First-principles data

HSE06@PBE run on CaCdS₂O₈ (Amm2) finished: computed band gap = 5.51 eV
PBEsol run on Al2GaAs3 (I-4m2), (100) surface, 10.0 Å film finished: computed band gap = 0.69 eV
HSE06 run on zinc-blende cadmium oxide finished: computed band gap = 1.00 eV; vs observed: CdO (phase not stated): band gap 0.84 eV (100 K, indirect, thermoreflectance)
HSE06@PBE run on rock-salt lithium iodide, (110)-oriented surface, 8.4 Å thick film finished: computed band gap = 4.61 eV; vs observed: bulk LiI (NaCl structure, Fm-3m): band gap 6.1 eV
HSE03 run on Sc₉Al₂InN₁₂ (C2/m) finished: computed band gap = 1.30 eV
HSE06@PBE run on zinc-blende gallium arsenide, (110)-oriented surface, 8.2 Å thick film finished: computed band gap = 1.71 eV; vs observed: bulk GaAs (sphalerite, F-43m): band gap 1.42 eV (298 K)
PBE run on rutile TiO2 (P42/mnm), (100) surface, 11.6 Å film finished: computed band gap = 2.07 eV; vs observed: bulk TiO2 (rutile, P42/mnm): band gap 3.0 eV
HSE06 run on zinc-blende ZnSe, (110)-oriented surface, 7.9 Å thick film finished: computed band gap = 3.14 eV; vs observed: bulk ZnSe (zincblende, F-43m): band gap 2.82 eV (0 K)
AM05 run on bismuth selenochloride (Pnma), (001)-oriented surface, 7.5 Å thick film finished: computed band gap = 1.86 eV
HSE06@PBE run on rock-salt strontium telluride (Fm3̄m), (110)-oriented surface, 14.0 Å thick film finished: computed band gap = 2.29 eV; vs observed: bulk SrTe (Fm-3m): smallest direct gap 3.6 eV (optical spectroscopy)
HSE06@PBE run on ordered Sn₀.₂₅Si₀.₇₅O₂ (C2) finished: computed band gap = 5.44 eV
PBE run on magnesium metasilicate, film, in (001) orientation,, ≈7-Å-thick layer finished: computed band gap = 3.24 eV
LDA run on ordered In₀.₅Ga₀.₅Se₀.₅Te₀.₅ (Cm), atomically thin sheet, 3 monolayers finished: computed band gap = 0.51 eV
HSE06@PBE run on ordered La₃AgSi₀.₅Ge₀.₅S₇ (P3) finished: computed band gap = 3.08 eV
PBE0@PBE run on 4H-gallium selenide, atomically thin sheet, 3 monolayers finished: computed band gap = 2.58 eV; vs observed: GaSe (P63mc): band gap 2.3 eV (film, 3 layers, 77 K, scanning tunnelling spectroscopy)
PBEsol run on SnGe₅ (Imm2), (010)-oriented surface, 12.4 Å film with H-terminated surfaces finished: computed band gap = 0.24 eV
PBEsol run on ordered Mg₀.₅Zn₀.₅Ga₀.₅Al₁.₅O₄ (R3m) finished: computed band gap = 3.91 eV
PW91 run on α-quartz germania (P3₁21) finished: computed band gap = 3.21 eV; vs observed: band gap 6.6 eV (hexagonal, quartz type)
HSE06@PBE run on Ga4AlAs5 (Imm2) finished: computed band gap = 1.40 eV; vs observed: Al0.2Ga0.8As (alloy, F-43m): band gap 1.7 eV (film, host layers of quantum well solar cell)
HSE06 run on ordered Hg₀.₅Zn₀.₅Se (P3m1), (112̄0)-oriented surface, 8.3 Å thick film finished: computed band gap = 2.07 eV
PBE run on ordered Sr₀.₅Ca₀.₅ZrNb₂O₈ (C2) finished: computed band gap = 3.17 eV
HSEsol run on ordered AlP₀.₇₅As₀.₂₅ (I2₁2₁2₁) finished: computed band gap = 2.14 eV
rev-vdW-DF2 run on PdPtGeSi (Pmn2₁), (100)-oriented surface, 3.6 Å thick film finished: computed band gap = 0.00 eV
PBEsol run on ordered In₀.₂₅Ga₀.₇₅As (P3m1) finished: computed band gap = 0.00 eV; vs observed: In0.25Ga0.75As (alloy, F-43m): band gap 1.18 eV (film, strained on GaAs, optical measurement)